Calculated properties

At the r2SCAN meta-GGA level, Mg2CrB6 in P6/mmm shows a V/N of 9.0 Å³ per atom.
According to r2SCAN+rVV10, Cd5Te4Cl2 in P-4m2 has a V/N of 32.1 Å³ per atom.
According to r2SCAN meta-GGA, TiCuHg2 in F-43m has a V/N of 17.5 Å³ per atom.
According to HSE06 hybrid DFT, BeAl2S4 in I-4 has a V/N of 19.1 Å³ per atom.
At the r2SCAN+rVV10 level, NaGaTe2 in Pna2_1 shows a V/N of 31.3 Å³ per atom.
According to r2SCAN meta-GGA, Na2Au in I4/mcm has a V/N of 24.9 Å³ per atom. Experiment gives it a volume of 25.31 Å³/atom (diffraction).
According to r2SCAN meta-GGA, PbGeS3 in Pnma has a V/N of 22.1 Å³ per atom.
According to GGA-PBEsol, Li3Pt3H2 in Cmmm has a V/N of 10.4 Å³ per atom.